Computed values

crystal  symmetry  system  functional  result  experiment
TaTi2Sn2Se10  C2/m  sheet, 1 layer  r2SCAN+D3(BJ)  ΔE$_{f}$ -0.75 eV/atom  -
AlNbRh$_{2}$  P4/mmm, #123  -  TM  electronic density of states near the Fermi level (within about 0.2 eV) 0.541 states/eV per atom; mean carrier speed at the Fermi energy 5.742 10⁵ m/s  -
Ca$_{3}$Mg$_{4}$ (0001) surface  P6$_{3}$/m, #176  slab thickness = 13.6 Å  MEAM (force field)  surface energy per unit area 0.46 J/m²  -
ordered Sn$_{0.2}$Ge$_{0.8}$Se$_{0.3}$S$_{0.3}$Te$_{0.4}$  Amm2, #38  -  r²SCAN  mean nearest-neighbour distance of S 2.406 angstrom  -
ordered ZrIn$_{0.5}$Al$_{0.5}$ (1 0 0) surface  I$\bar{4}$m2, #119  slab thickness = 6.2 Å  LDA  vacuum work function 4.03 eV  -
Mg3Pt12Bi  P4/mmm  neutral Mg vacancy (site 2 of 2), 32-atom cell, from the pure elements  PBEsol  E$_{form}$ 3.43 eV  -
Cd4SnGe3As8  I-4m2  -  WC  electronic density of states near the Fermi level (within about 0.4 eV) 0.218 states/eV per atom  -
BaCd$_{2}$Cs$_{2}$Te$_{4}$  C2/m, #12  -  r²SCAN  V/N 42.6 Å³ per atom  -
As$_{2}$Ni$_{5}$ (1 1 0) surface  Ibam, #72  slab thickness = 10.3 Å  r²SCAN  vacuum work function 4.60 eV  -
CaO$_{3}$Zr  -  (010) slab, ~10 Å thick, indexed on the ordered crystal's axes, outermost Ca replaced by Mg  PBEsol  average nearest-neighbor distance 2.048 angstrom; z$_{max}$ − z$_{min}$ of the atomic positions 8.349 angstrom; nearest-neighbour distance from a substitution site to the rest of the slab 1.890 angstrom  -
BaBiF$_{2}$Sr (1 0 0) surface  I4mm, #107  slab thickness = 8.2 Å  HSE12s  theoretical electronic band gap 0.00 eV  -
Se$_{2}$Ta  C2/m, #12  -  rev-vdW-DF2  theoretical electronic band gap 0.00 eV  Se2Ta (P63/mmc): band gap = 0 eV (a metal, no gap)
Sc2Pd2Pt2Zn3  Cm  -  vdW-DF2  electronic density of states near the Fermi level (within about 0.4 eV) 0.356 states/eV per atom  -
arsenopyrite-type IrN$_{2}$  -  Ag substituting for Ir, 1 of 16 replaced  PBEsol  ΔE$_{sub}$ 3.05 eV  -
C$_{3}$Hf$_{4}$N (1 1 0) surface  P4/mmm, #123  slab thickness = 11.4 Å  PBEsol  surface energy per unit area 1.83 J/m²  -
FeNi2  P-62m  -  MS-PBEl  total magnetic moment per atom 1.35 μB per atom  FeNi2 (alloy, Fm-3m): saturation moment per atom = 1.444 μB (2 K, SQUID)